Calculated properties

Crystal; Symmetry; System; experiment; Theory; Volume [Å³ per atom]
monoclinic Ir2Al9 intermetallic; P2_1/c, #14; uniaxially strained by -2.4% along [001]; unstrained Ir2Al9 (P21/c): volume = 16.23 Å³/atom (diffraction); GGA-PBE; 16.2
tetragonal hafnium zirconium titanium oxide (HfZr2TiO8); P-42m, #111; -; -; MACE-MPA-0 (machine-learned potential); 11.2
triclinic Al2 As5 B2 In4 Sb3; P1, #1; -; -; GGA-PBEsol; 25.5
hexagonal molybdenum phosphide; P6_3/mmc, #194; -; MoP (P-6m2): volume = 14.35 Å³/atom (diffraction); GGA-PBE; 14.5
hexagonal As1 Cl2 Ge1 K1; P-6m2, #187; P = 3 GPa; -; LDA; 25.0
orthorhombic SrHfMn2Ga10 intermetallic; Pmmm, #47; -; -; MACE-MPA-0 (machine-learned potential); 18.3
tetragonal hafnium zirconium titanium oxide (Hf2ZrTiO8); I-42m, #121; -; -; GGA-PBE; 11.2
cubic ordered Si0.625Ge0.375; P-43m, #215; P = 0.5 GPa; -; Tersoff (force field); 20.8
monoclinic nickel telluride (Ni3Te2); P2_1/m, #11; (001) in-plane biaxial strain of -0.5%; unstrained Ni3Te2 (P21/m): volume = 17.41 Å³/atom (diffraction); PET-MAD-S 1.6 (machine-learned potential); 17.1
tetragonal zirconium tin telluride (ZrSnTe4); P-4m2, #115; -; -; PET-MAD-S 1.6 (machine-learned potential); 32.1
trigonal AgNiAl3 intermetallic; P3m1, #156; -; -; revPBE; 16.2
trigonal strontium manganese phosphide (SrMn2P2); P-3m1, #164; -; -; GGA-PBEsol; 17.5
RuPtInSb; Cm; +2.4% biaxial strain in the (001) plane; -; SevenNet-l3i5 (machine-learned potential); 20.1
rhombohedral C1 Mo1 Si1 Zr1; R3m, #160; -; -; PET-OMat-S (machine-learned potential); 14.6
orthorhombic TaW2 intermetallic; Fmmm, #69; (001) in-plane biaxial strain of +0.75%; -; EAM (force field); 16.6
orthorhombic ordered Sn0.5Ge0.5O; Pnma, #62; -; -; LDA; 15.3
tetragonal calcium titanium ruthenium oxide (Ca2TiRuO6); I4/m, #87; -; -; GGA-PBE; 11.6
tetragonal ordered HgS0.5Se0.5; P-4m2, #115; -; -; PW91; 28.8
tetragonal As1 P1 Sn1 Zn2; P4mm, #99; -; -; PET-OMat-S (machine-learned potential); 23.2
orthorhombic gallium indium yttrium nitride (Ga2In3YN6); Amm2, #38; -; -; GGA-PBEsol; 12.0
Pb3HfZr2O9; P4/mmm; -; -; GGA-PBE; 14.6
Al2PSb; R3m; at 2 GPa; -; GGA-PBEsol; 23.9
tetragonal ordered ZnS0.5Se0.5; P-4m2, #115; (001) in-plane biaxial strain of +1%; -; GGA-PBEsol; 20.9
tetragonal Ti2Ta2Co5Ni intermetallic; P4/mmm, #123; -; -; GGA-PBE; 13.2
ZrTe; P-6m2; -; volume = 23.68 Å³/atom (diffraction); PET-OMAD-S (machine-learned potential); 23.4
cesium silver indium chloride double perovskite; Fm-3m, #225; -; volume = 28.68 Å³/atom (213 K, diffraction); r²SCAN; 29.0
orthorhombic B2 N1 P1; Pmm2, #25; -; -; LDA; 11.8
Cd2Zn3S4Te; R3m; -; -; PW91; 24.4
trigonal C6 Si5 Zr1; P3m1, #156; -; -; GFN1-xTB (tight binding); 12.2
FeCoNi; Imm2; -; -; SevenNet-l3i5 (machine-learned potential); 10.9
orthorhombic Fe5Co3 intermetallic; Cmmm, #65; -; -; GGA-PBE; 11.5
spinel CdGa2O4; Fd-3m; -; -; GGA-PBEsol; 11.5